Computed values

At the r²SCAN+U level, orthorhombic Mn3Pd2F10 (Pnnm, orthorhombic) shows a heat of formation of -2.35 eV atom⁻¹.
At the DFT-PBE level, orthorhombic ordered NaI0.25Cl0.75 (Cmcm, orthorhombic) shows a calculated density of 2.15 g/cm3 and an E_coh of 2.89 eV atom⁻¹.
At the DFT (r2SCAN) level, orthorhombic BaSr2IrO5 (Immm, orthorhombic) shows a V/N of 15.2 Å3/atom.
At the r²SCAN+D4 level, SiCCl3F3 (C2/m) shows a magnetization M of 0.00 μ_B/atom.
According to DFT (r2SCAN), tetragonal La2SbO2 (I4/mmm, tetragonal) has a heat of formation of -2.95 eV atom⁻¹.
At the DFT (r2SCAN) level, tetragonal CsUOCl4 (P4/mcc, tetragonal) shows a calculated minimum direct band gap of 1.60 eV.
According to DFT-PBE, triclinic TiCl3 (P-1, triclinic) has a magnetization M of 0.25 μ_B/atom.
At the DFT-PBE level, hexagonal HfRuGe (P-62m, hexagonal) shows a V/N of 16.5 Å3/atom.
At the DFT-PBE level, monoclinic RbMn2S4 (P2/m, monoclinic) shows a heat of formation of -0.76 eV atom⁻¹.
According to DFT (r2SCAN), monoclinic CaAlSiN3 (P2_1, monoclinic) has a calculated density of 3.25 g/cm3, a formation energy with respect to competing phases of -27 meV atom⁻¹ and an E_coh of 5.64 eV atom⁻¹. Experimentally, CaAlSiN3 (Cmc21) has a density of 3.26 g/cm³ (Eu2+-activated phosphor).
At the DFT (r2SCAN) level, hexagonal Rb2LiWBr6 (P-6m2, hexagonal) shows a V/N of 31.3 Å3/atom.
According to hybrid DFT (HSE06), GaOF (P41212) has a calculated minimum direct band gap of 5.07 eV.
At the DFT (r2SCAN) level, orthorhombic NaCuS (Cmcm, orthorhombic) shows a magnetization M of 0.00 μ_B/atom.
At the DFT-PBE level, rhombohedral CsMnF4 (R-3, rhombohedral) shows a calculated density of 3.53 g/cm3, a formation energy with respect to competing phases of 44 meV atom⁻¹ and an E_coh of 4.15 eV atom⁻¹.
According to DFT-PBE, rocksalt HoAs has a V/N of 24.2 Å3/atom. As measured, it has a volume of 24.00 Å³/atom (diffraction).
At the r²SCAN+rVV10 level, trigonal LiInP2Se6 (P-31c, trigonal) shows a V/N of 24.0 Å3/atom.
At the hybrid DFT (HSE06) level, tetragonal Tl2HfO2F2 (I4/mmm, tetragonal) shows a calculated energy gap of 4.10 eV.
According to DFT-PBE, hexagonal Mg2IrP (P6_3/mmc, hexagonal) has a V/N of 16.6 Å3/atom.
According to r²SCAN+rVV10, tetragonal HgAt (I4/mmm, tetragonal) has a heat of formation of -0.18 eV atom⁻¹.
According to r²SCAN+rVV10, Cs2CuAcCl6 (Fm-3m) has a bulk modulus K of 32 GPa.
At the DD-RSH-CAM with spin-orbit coupling level, orthorhombic TlCaBr3 (Cmcm, orthorhombic) shows a calculated energy gap of 5.31 eV.
At the r²SCANh level, tetragonal ZnAl2SnN4 (I-4, tetragonal) shows a magnetization M of 0.00 μ_B/atom.
According to r²SCAN+U, tetragonal NiMnTeO6 (P4_2nm, tetragonal) has a current spin polarization along the optimal direction of 0.0 %, a maximum altermagnetic spin splitting of 0.00 eV, a mean altermagnetic band splitting of 0.000 eV and a stabilization energy of the best altermagnetic state over the best non-altermagnetic state of -11.5 meV per magnetic atom.
At the r²SCAN+rVV10 level, monoclinic CsZr2Se4 (P2/m, monoclinic) shows a magnetization M of 0.00 μ_B/atom.